Q: What does HSE06+D3(BJ) give for Ga2In2TeSeS2 in Cm?
A: The calculated bandgap is 1.38 eV.

Q: What does GGA-PBEsol give for GaS in Pnnm?
A: The mean atomic volume is 20.0 Å^3/atom.
Measurements on GaS (P63/mmc) find a volume of 21.57 Å³/atom (diffraction).

Task: estimate the PET-OMat-S (machine-learned potential) result for InKS in P2_1/m (+2% equibiaxial strain in (001)).
Answer: mean atomic volume 33.2 Å^3/atom

Q: What does GGA-PBEsol give for yttrium hafnate pyrochlore?
A: The calculated bandgap is 3.02 eV.

Task: estimate the r²SCAN result for Be2MgSeS2 in Cc (ε_[001] = -2.4%, uniaxial).
Answer: lowest Γ-point phonon frequency excluding acoustic modes (imaginary reported as negative) 93.33 1/cm

Q: What does HSE12 give for WFe3Si2 in P4/mmm (+1.5% uniaxial strain along [100], other dimensions held)?
A: The lowest Γ-point phonon frequency excluding acoustic modes (imaginary reported as negative) is 100.4 1/cm.

Task: estimate the rMGGAC result for IrPbRbH6 in P3m1.
Answer: calculated bandgap 2.46 eV

Q: What does GGA-PBEsol give for Ir2RuW in I4/mmm?
A: The ρ0λ averaged over transport directions is 8.165 10⁻¹⁶ Ω m², the basal-plane ρλ is 9.199 10⁻¹⁶ Ω m², the c-axis resistivity scaling figure of merit (ρ0λ) is 6.665 10⁻¹⁶ Ω m², the ν (Hill average) is 0.247, the polycrystalline longitudinal sound velocity is 5.851 km s⁻¹ and the transverse wave speed cT in a polycrystalline solid is 3.393 km s⁻¹.

Task: estimate the vdW-DF2 result for AlInS3 in R3m (+2.25% (0001) biaxial strain, out-of-plane dimension fixed).
Answer: energy relative to the unstrained structure 9.203 meV per atom and average in-plane stress (σxx + σyy)/2 (tensile > 0) 2.520 GPa

Q: What does MS-B86bl give for Al2InZn2 in I4/mmm?
A: The mean density of states in a window of roughly ±0.2 eV centred on EF is 0.260 states/eV per atom.

Task: estimate the PET-MAD-S 1.6 (machine-learned potential) result for Al7AsSb6 in R3m (remark: without LO-TO splitting).
Answer: highest optical phonon frequency at Γ 354 1/cm

Task: estimate the HSE result for GaPd2La in R-3m.
Answer: mean atomic volume 20.8 Å^3/atom

Task: estimate the MACE-MPA-0 (machine-learned potential) result for Hf2CoZnGe2 in P3m1.
Answer: Voigt–Reuss–Hill shear modulus 71.07 GPa, polycrystalline Young's modulus (Hill) 182.4 GPa, elastic tensor component C11 240.2 GPa, elastic tensor component C12 117.4 GPa, elastic tensor component C13 89.01 GPa and elastic tensor component C33 202.8 GPa

Task: estimate the HSE result for AlPd in P2_13 (+2% equibiaxial strain in (001)).
Answer: mean density of states in a window of roughly ±0.2 eV centred on EF 0.216 states/eV per atom, energy relative to the unstrained structure 9.987 meV per atom and average in-plane stress (σxx + σyy)/2 (tensile > 0) 5.279 GPa

Task: estimate the GGA-PBEsol result for Zn2Ga2O5 in R3m (+1.5% biaxial strain in the (10-10) plane).
Answer: mean atomic volume 11.1 Å^3/atom

Task: estimate the GGA-PBEsol result for TiNH in F-43m (+4.5% shear strain between [001] and [110]) (remark: without LO-TO splitting).
Answer: highest optical phonon frequency at Γ 1230 1/cm

Q: What does HISS give for Ag2SiSn in P4/mmm?
A: The calculated bandgap is 0.00 eV.

Q: What does HSE give for CsIO3 in R3m?
A: The mean atomic volume is 21.3 Å^3/atom.
As measured, it has a volume of 20.37 Å³/atom (296 K, diffraction).

Q: What does r²SCAN give for Pb5S4Se in R3m (lattice fixed to that of Hg5S4Se) (remark: without LO-TO splitting)?
A: The highest optical phonon frequency at Γ is 300 1/cm.

Q: What does HSE give for Ir2Ti2Ca in I4/mmm (at a pressure of 7.5 GPa)?
A: The mean density of states in a window of roughly ±0.2 eV centred on EF is 0.553 states/eV per atom.

Q: What does GGA-PBEsol give for SrBaO8 in C2?
A: The mean density of states in a window of roughly ±0.4 eV centred on EF is 1.011 states/eV per atom, the Voigt–Reuss–Hill shear modulus is 17.67 GPa, the polycrystalline Young's modulus (Hill) is 48.16 GPa, the highest phonon frequency at q = 0 for the cell used in the calculation is 1211 1/cm, the mixing energy relative to BaO4 and SrO4 in the C2/c structure is 8.881 meV per atom and the ν (Hill average) is 0.363.

Task: estimate the GGA-PBEsol result for Mg3Ba in Pmmm.
Answer: enthalpy of formation 0.00 eV per atom

Q: What does GGA-PBEsol give for Fr3TeSe in P-6 (remark: doubtful)?
A: The average electronic part of the relative permittivity is 4.682 and the direction-averaged n(0) is 2.164.

Q: What does r²SCAN give for PdAgO2 in Pmmm (-2% biaxial strain in the (001) plane)?
A: The calculated bandgap is 0.00 eV.